Calculations on TiNb$_{4}$ (space group I4/m, #87) (in the unit cell of TiMo$_{4}$) with DFT (LDA) yield a theoretical band gap of 0.00 eV. Calculations on InGaZnO$_{4}$ (space group R3m, #160) (-3% biaxial strain parallel to (11-20)) with BLYP yield a theoretical band gap of 1.11 eV. As measured, unstrained InGaZnO4 (R-3m) has a band gap of 3.27 eV (powder, optical gap). Calculations on LiTaS$_{3}$ (space group Pnma, #62) (+1% biaxial strain parallel to (010)) with CAM-B3LYP yield a theoretical band gap of 4.35 eV. Calculations on Ti3HfCN3 (space group P4/mmm) (+4.5% uniaxial strain along [110], other dimensions held) with DFT (r2SCAN) yield a theoretical band gap of 0.00 eV. With hybrid DFT (HSE06), we obtain for Ti$_{6}$O (space group P-31m, #162) (-1.2% biaxial strain parallel to (11-20)) a theoretical band gap of 0.00 eV. With HSE06+D3(BJ), we obtain for LiGaSe2 (space group Pccm) (Pccm order with 50% unlike pairs) a theoretical band gap of 2.54 eV. In experiments on LiGaSe2 (Pna21), the band gap is 3.34 eV (single crystal, 298 K). With DFT (LDA), we obtain for InSe2 (space group P-3m1) a theoretical band gap of 0.00 eV. Calculations on RhCu$_{4}$Al$_{5}$ (space group C2/m, #12) with HISS yield a theoretical band gap of 0.00 eV. With hybrid DFT (HSE06), we obtain for Ti$_{5}$CuNi$_{2}$ (space group P4/mmm, #123) a theoretical band gap of 0.00 eV. Calculations on KLuO$_{2}$ (space group P6$_{3}$/mmc, #194) (at a pressure of 10 GPa) with hybrid DFT (HSE06) yield a theoretical band gap of 5.69 eV. Calculations on Ge$_{3}$As$_{2}$Sb (space group C2/m, #12) (+1.5% biaxial strain parallel to (001)) with optPBE-vdW yield a theoretical band gap of 0.00 eV. Calculations on MoCrSb$_{4}$ (space group Cm, #8) with HISS yield a theoretical band gap of 0.00 eV. Calculations on h-BN (space group P63/mmc) (-4.5% biaxial strain in the (0001) plane, other dimensions held) with GW (G0W0@PBEsol) yield a theoretical band gap of 5.64 eV. In the lab, unstrained BN (hexagonal, P63/mmc) shows a band gap of 5.95 eV (single crystal, direct, estimated from experiment). With hybrid DFT (HSE06), we obtain for beta-CuCNS (space group R3m) a theoretical band gap of 3.55 eV. In experiments on it, the optical gap is 3.6 eV (β, p-type, absorption edge at 345 nm, diffuse reflectance). Calculations on Sc$_{2}$In$_{2}$BN$_{5}$ (space group R3m, #160) with GW (G0W0@r²SCAN) yield a theoretical band gap of 1.74 eV. With PBEsol+DMFT, we obtain for Mn$_{2}$Ga$_{2}$Si (space group P-3m1, #164) (-1% biaxial strain parallel to (0001)) a theoretical band gap of 0.00 eV. Calculations on TaZnIn$_{2}$ (space group P4/mmm, #123) with WC yield a theoretical band gap of 0.00 eV. Calculations on Rh2USi2 (space group #139) with HISS yield a theoretical band gap of 0.00 eV. With LDA+SOC, we obtain for β-WSi$_{2}$ a theoretical band gap of 0.00 eV. Experimentally, WSi2 (hexagonal, P6222) has a band gap of 0.4 eV (film, resistivity vs temperature). With HISS, we obtain for GdPdGe (space group P-62m) a theoretical band gap of 0.00 eV. Calculations on Pb$_{8}$Se$_{5}$STe$_{2}$ (space group F222, #22) with hybrid DFT (HSE06) yield a theoretical band gap of 0.67 eV. With DD-r²SCANH, we obtain for C$_{14}$H$_{16}$Cl$_{2}$N$_{2}$O$_{6}$ (space group P-1, #2) (-2.4% biaxial strain parallel to (100)) a theoretical band gap of 4.06 eV. Calculations on In$_{3}$Au$_{2}$P$_{5}$ (space group P4/mmm, #123) (in the unit cell of In$_{3}$Ga$_{2}$P$_{5}$) with WC yield a theoretical band gap of 0.00 eV. Calculations on La$_{2}$BiTe (space group Cmme, #67) (biaxially strained by +1.5% in the (001) plane, cell otherwise fixed) with BEEF-vdW yield a theoretical band gap of 0.00 eV.